First-principles data

cubic Ag₃Ge₂Si₃P₆ (space group I4̄3m) by r2SCAN+rVV10 -> shear modulus 45 GPa, Young's modulus 115 GPa
monoclinic Lu₂Si₂O₇ (space group C2/m) by r2SCAN meta-GGA -> shear modulus 70 GPa, Young's modulus 184 GPa; vs observed: Young's modulus 178 GPa